Simulation summary

Calculations on Lu4Ag2LiCuS8 (space group Cm, No. 8) with PET-OMAD-S (machine-learned potential) yield a Hill-averaged shear modulus G_H of 23.87 GPa, a Young's modulus (Voigt–Reuss–Hill average) of 64.02 GPa, a maximum phonon frequency at Γ (simulation cell) of 442.9 cm^-1 and a ΔE_mix vs. Pm Lu2AgCuS4 and Pm Lu2AgLiS4 of 3.656 meV/atom.
Calculations on manganese disulfide (MnS2) (space group Pa-3, No. 205) with LDA yield a magnetization M of 0.33 Bohr magnetons per atom.
With GGA-PBEsol, we obtain for the (001) surface of W3Ge2Si4 (space group C2/m) (13.5 Å film) a mean nearest-neighbour distance of 2.558 angstrom, a separation of the film's two opposite outermost atomic planes of 12.68 angstrom and a minimum distance between any two atoms of 2.493 angstrom.
Calculations on a sheet of BiSbTe3 (space group Cm) (1 layer) with PBE+D3(BJ) yield a cleavage energy of 0.45 J/m^2.
With GGA-PBE, we obtain for a sheet of ferrous iodide (FeI2) (under +0.5% of biaxial strain in its plane) (remark: not the ground state) an electronic density of states near the Fermi level (within about 0.4 eV) of 0.943 states/eV per atom, a spin polarisation near the Fermi level of -91.15 % and a largest local magnetic moment (spin contribution) of 3.402 Bohr magnetons.
With GGA-PBEsol, we obtain for the orthorhombic TiNiSi(001) surface (space group Pnma, No. 62) (7.0 Å film) a workfunction of 4.03 eV.
With GGA-PBEsol, we obtain for a neutral Ga-on-Li antisite in LiGa (space group Fd-3m) (32-atom cell, Li-rich) a ΔE_f of 1.74 eV.
Calculations on the (110) surface of B2 MgSc (space group Pm-3m) (7.6 Å film) with r²SCAN yield a mean nearest-neighbour distance of 3.064 angstrom, a separation of the film's two opposite outermost atomic planes of 5.144 angstrom and a minimum distance between any two atoms of 3.009 angstrom.
With r²SCAN, we obtain for a sheet of GST124 (GeSb2Te4) (remark: doubtful) an EA of 4.17 eV.
Calculations on a (100) film of Ag3Sn (about 7 Å thick) with GGA-PBE yield a workfunction of 4.35 eV.
When bulk TiSi (Pnma) is measured, the band gap is 0 eV (metallic, no gap). With GGA-PBE, we obtain for the (110) surface of TiSi (space group Fm-3m) (10.7 Å film) a calculated E_g of 0.00 eV.
Calculations on neutral Li_i in tetragonal PTO (30-atom cell) with GGA-PBEsol (remark: doubtful) yield a total spin moment per cell of 0.333 Bohr magnetons and a largest local magnetic moment (spin contribution) of 0.057 Bohr magnetons.
Calculations on ordered Ba0.5Sr0.25Ca0.25TiO3 (space group I4/mmm, No. 139) with rigid-ion Morse (force field) yield a Θ_D (elastic) of 586.2 K.
With r²SCAN, we obtain for the YHg(110) surface (space group Pm-3m, No. 221) (13.0 Å film) a mean nearest-neighbour distance of 3.167 angstrom, a separation of the film's two opposite outermost atomic planes of 10.44 angstrom and a minimum distance between any two atoms of 3.155 angstrom.
Calculations on Ag substituting for Li in LiHg3 (space group P63/mmc) (1 in 6) with LDA yield an electronic density of states near the Fermi level (within about 0.4 eV) of 0.265 states/eV per atom.
Measurements on CaCO3 (R-3c) find a volume of 12.14 Å³/atom (diffraction). With PBEsol+D3, we obtain for calcite (calcium carbonate) an atomic volume of 12.0 A^3/atom.
Calculations on GeCSi2O8 (space group C2, No. 5) with GGA-PBE yield a volumetric mass density of 3.006 g/cm^3, a mean nearest-neighbour distance of 1.545 angstrom, an average distance between Ge and its 4 nearest neighbours of 1.757 angstrom and an average distance between C and its 4 nearest neighbours of 1.396 angstrom.
Calculations on ordered Si0.5Ge0.5C (space group P-4m2, No. 115) with MACE-MPA-0+D3(BJ) (machine-learned potential) yield a Hill-averaged shear modulus G_H of 131.7 GPa, a Young's modulus (Voigt–Reuss–Hill average) of 322.6 GPa, a ΔE_mix vs. F-43m SiC and F-43m GeC of 17.40 meV/atom, a Poisson's ratio (Hill) of 0.225, a polycrystalline longitudinal sound velocity of 8.957 km s⁻¹ and a polycrystalline shear wave velocity of 5.335 km s⁻¹.
With SevenNet-0 (machine-learned potential), we obtain for PtPdSi2 (space group Pmn21) a bulk elastic modulus of 153 GPa.
With BLYP, we obtain for a (0001) film of Ag (about 12 Å thick, with Cu for the outermost Ag) an electronic density of states near the Fermi level (within about 0.2 eV) of 0.317 states/eV per atom.
With GGA-PBE, we obtain for a (100) film of NbWO4 (about 11 Å thick ({110} on the underlying tetragonal axes), with Se for the outermost O) an electronic density of states near the Fermi level (within about 0.2 eV) of 0.529 states/eV per atom.
With SevenNet-l3i5 (machine-learned potential), we obtain for CdScInO4 (space group R3m, No. 160) an atomic volume of 14.2 A^3/atom.
Calculations on a (111) slab of strontium hydride (SrH2) (space group Fm-3m, No. 225) (16.9 Å film) with GGA-PBE yield a separation of the film's two opposite outermost atomic planes of 15.15 angstrom and a minimum distance between any two atoms of 2.502 angstrom.
Calculations on Pt_Au in AuLi3 (space group Fm-3m, No. 225) (1 in 8) with PW91 yield a substitution energy E_sub of -0.13 eV.